Simulation summary

| formula | symmetry | case | observed | method | remark | volume [Å³ per atom] |
|---|---|---|---|---|---|---|
| tetragonal Al$_{4}$PNSb$_{2}$ | No. 115 | - | - | DFT-HSE06 | - | 20.8 |
| monoclinic SrBrI | No. 12 | - | - | rVV10 | - | 40.9 |
| trigonal Ti$_{3}$CN$_{2}$ | No. 164 | - | - | DFT-PBEsol | - | 9.5 |
| KGaBr3 | C2/m | - | - | DFT-r2SCAN | - | 35.3 |
| WRu2In | P4/mmm | - | - | DFT-PBEsol | - | 15.5 |
| hexagonal VCu$_{2}$ | No. 191 | - | - | SevenNet-0 (machine-learned potential) | - | 12.2 |
| monoclinic Ga$_{2}$In$_{2}$N$_{3}$As | No. 8 | - | - | DFT-r2SCAN | - | 16.0 |
| monoclinic Cd4Mg2SSe4Te | C2/m, No. 12 | biaxial ε_∥ = -1.5%, (001) plane | - | N12 | - | 21.8 |
| rhombohedral HgCaI2 | R-3m, #166 | biaxial ε_∥ = +3%, (11-20) plane | - | DFT-PBEsol | - | 42.0 |
| rhombohedral ordered Sn$_{0.6}$Si$_{0.3}$Ge$_{0.1}$ | No. 160 | - | - | PBE0 | - | 28.8 |
| tetragonal CuAuIn$_{2}$Te$_{4}$ | No. 82 | - | - | DFT (LDA) | - | 30.9 |
| orthorhombic Ba$_{2}$La$_{2}$Cu$_{2}$S$_{4}$TeSe | No. 38 | - | - | PBEsol+D3 | - | 26.3 |
| wurtzite InAs | No. 186 | under uniaxial strain of -1.6% in the [0001] direction | unstrained InAs (F-43m): volume 27.79 Å³/atom (diffraction) | DFT-PBEsol | - | 28.0 |
| Ge5C | P21 | +4.5% uniaxial strain along [010] | - | HISS | doubtful: it relaxed to a cell whose proportions differ from the given one's by over 8% | 17.4 |
| C15 NbCo$_{2}$ | No. 227 | (001)-plane biaxial strain: +2% | unstrained NbCo2 (Fd-3m): volume 12.95 Å³/atom (diffraction) | DFT-HSE06 | - | 12.6 |
| β-Sn | I41/amd | -1% biaxial strain in the (110) plane | unstrained Sn (I41/amd): volume 27.06 Å³/atom (298 K, diffraction) | PET-OMAD-S (machine-learned potential) | - | 26.5 |
| rhombohedral ordered Cd$_{0.6}$Mg$_{0.4}$S | No. 160 | - | - | DFT-PBEsol | - | 23.8 |
| tetragonal NaGaSe$_{2}$ | No. 122 | - | - | DFT-r2SCAN | - | 26.4 |
| tetragonal Mg$_{3}$ZnZr$_{4}$Bi$_{4}$ | No. 107 | - | - | DFT-HSE06 | - | 23.9 |
| Cu2ZnSiSe2Te2 | Fmm2 | +2% uniaxial strain along [001] | - | DFT (LDA) | - | 23.1 |
| TaV2S5Se | P3m1 | - | - | rVV10 | - | 19.0 |
| AgAlSiS4 | I-4 | - | - | DFT-PBEsol | - | 20.6 |
| hcp Pd | No. 194 | - | Pd (Fm-3m): volume 14.71 Å³/atom (diffraction) | vdW-DF3-opt1 | - | 14.9 |
| tetragonal YScSn | No. 129 | - | - | MACE-MPA-0 (machine-learned potential) | - | 26.8 |